SnZnSeTe (space group Pm) was studied in LDA, where its polycrystalline shear modulus in the Voigt-Reuss-Hill approximation equals 17.21 GPa, its E_VRH equals 40.56 GPa, its Poisson's ratio (Voigt–Reuss–Hill average) equals 0.178, its polycrystalline longitudinal elastic wave velocity vl equals 2.720 km s⁻¹, its vt (polycrystal) equals 1.702 km s⁻¹ and its Debye temperature from elastic constants equals 185.4 K.
Within MACE-MPA-0 (machine-learned potential), Cr2Ni3Zn (space group P4/mmm) is found to have a polycrystalline shear modulus in the Voigt-Reuss-Hill approximation of 88.38 GPa, an E_VRH of 225.2 GPa, a single-crystal elastic constant C11 of 273.9 GPa, a single-crystal elastic constant C12 of 63.34 GPa, a single-crystal elastic constant C13 of 132.8 GPa and a single-crystal elastic constant C33 of 316.0 GPa.
Ga2AlP3 (space group Imm2) was studied in PBEsol, where its polycrystalline shear modulus in the Voigt-Reuss-Hill approximation equals 50.42 GPa and its E_VRH equals 126.4 GPa.
cubic Mg2Ge was studied in PBEsol, where its polycrystalline shear modulus in the Voigt-Reuss-Hill approximation equals 42.99 GPa, its E_VRH equals 101.5 GPa, its single-crystal elastic constant C11 equals 112.1 GPa, its single-crystal elastic constant C12 equals 23.25 GPa, its single-crystal elastic constant C44 equals 42.06 GPa and its Poisson's ratio (Voigt–Reuss–Hill average) equals 0.180. Measurements on it find a shear modulus of 46.9 GPa (single crystal, isotropic average of measured single-crystal elastic constants), a C11 of 117.9 GPa (sound velocities), a C12 of 23 GPa (single crystal, 298 K, adiabatic) and a C44 of 46.5 GPa.
Ti4NbN5 (space group Immm) was studied in SevenNet-0 (machine-learned potential), where its polycrystalline shear modulus in the Voigt-Reuss-Hill approximation equals 121.4 GPa, its E_VRH equals 319.6 GPa, its Poisson's ratio (Voigt–Reuss–Hill average) equals 0.316, its polycrystalline longitudinal elastic wave velocity vl equals 8.727 km s⁻¹, its vt (polycrystal) equals 4.524 km s⁻¹ and its Debye temperature from elastic constants equals 701.6 K.
Within PET-OMat-S (machine-learned potential), W2MoSi6 (space group C2/m) is found to have a polycrystalline shear modulus in the Voigt-Reuss-Hill approximation of 160.5 GPa and an E_VRH of 384.2 GPa.
CoIr2Si6 (space group I4/mmm) was studied in PET-OMat-S (machine-learned potential), where its polycrystalline shear modulus in the Voigt-Reuss-Hill approximation equals 37.13 GPa, its E_VRH equals 103.5 GPa, its single-crystal elastic constant C11 equals 221.2 GPa, its single-crystal elastic constant C12 equals 98.91 GPa, its single-crystal elastic constant C13 equals 159.7 GPa and its single-crystal elastic constant C33 equals 215.2 GPa.
Within MACE-MPA-0 (machine-learned potential), GaAl2N2As (space group Imm2) is found to have a polycrystalline shear modulus in the Voigt-Reuss-Hill approximation of 56.81 GPa and an E_VRH of 147.0 GPa.
Within MACE-MPA-0 (machine-learned potential), SnWO5 (space group Pmn21) is found to have a polycrystalline shear modulus in the Voigt-Reuss-Hill approximation of 59.68 GPa, an E_VRH of 158.8 GPa, a Poisson's ratio (Voigt–Reuss–Hill average) of 0.330, a polycrystalline longitudinal elastic wave velocity vl of 6.137 km s⁻¹, a vt (polycrystal) of 3.090 km s⁻¹ and a Debye temperature from elastic constants of 422.9 K.
MgGa2S2Se2 (space group C2) was studied in SevenNet-l3i5 (machine-learned potential), where its polycrystalline shear modulus in the Voigt-Reuss-Hill approximation equals 18.46 GPa, its E_VRH equals 47.10 GPa, its Poisson's ratio (Voigt–Reuss–Hill average) equals 0.276, its polycrystalline longitudinal elastic wave velocity vl equals 4.002 km s⁻¹, its vt (polycrystal) equals 2.227 km s⁻¹ and its Debye temperature from elastic constants equals 253.9 K.
Within PBE+D3(BJ), MgCu2Se2 (space group P-4m2) (remark: doubtful) is found to have a polycrystalline shear modulus in the Voigt-Reuss-Hill approximation of 13.01 GPa, an E_VRH of 36.87 GPa, a single-crystal elastic constant C11 of 113.3 GPa, a single-crystal elastic constant C12 of 54.37 GPa, a single-crystal elastic constant C13 of 59.34 GPa and a single-crystal elastic constant C33 of 97.99 GPa.
AgLiTa2O6 (space group Cmmm) was studied in SevenNet-0 (machine-learned potential), where its polycrystalline shear modulus in the Voigt-Reuss-Hill approximation equals 81.09 GPa, its E_VRH equals 206.9 GPa, its Poisson's ratio (Voigt–Reuss–Hill average) equals 0.276, its polycrystalline longitudinal elastic wave velocity vl equals 5.778 km s⁻¹, its vt (polycrystal) equals 3.216 km s⁻¹ and its Debye temperature from elastic constants equals 464.1 K.
Within r2SCAN, LaIn2Sn (space group P4/mmm) (constrained to the LaSnPb2 lattice) is found to have a polycrystalline shear modulus in the Voigt-Reuss-Hill approximation of 18.59 GPa, an E_VRH of 48.13 GPa, a single-crystal elastic constant C11 of 61.34 GPa, a single-crystal elastic constant C12 of 28.20 GPa, a single-crystal elastic constant C13 of 27.12 GPa and a single-crystal elastic constant C33 of 63.92 GPa.
Within PET-MAD-S 1.6 (machine-learned potential), KLiPbN2 (space group P-4m2) is found to have a polycrystalline shear modulus in the Voigt-Reuss-Hill approximation of 15.59 GPa, an E_VRH of 42.28 GPa, a single-crystal elastic constant C11 of 102.1 GPa, a single-crystal elastic constant C12 of 32.24 GPa, a single-crystal elastic constant C13 of 25.60 GPa and a single-crystal elastic constant C33 of 76.00 GPa.
Hf2TaTiSi4 (space group Pm) was studied in SevenNet-0 (machine-learned potential), where its polycrystalline shear modulus in the Voigt-Reuss-Hill approximation equals 61.75 GPa and its E_VRH equals 163.8 GPa.
Within PBEsol, Ga3AsSb2 (space group P3m1) (remark: doubtful) is found to have a polycrystalline shear modulus in the Voigt-Reuss-Hill approximation of 33.37 GPa, an E_VRH of 83.46 GPa, a single-crystal elastic constant C11 of 104.6 GPa, a single-crystal elastic constant C12 of 35.99 GPa, a single-crystal elastic constant C13 of 24.13 GPa and a single-crystal elastic constant C33 of 124.3 GPa.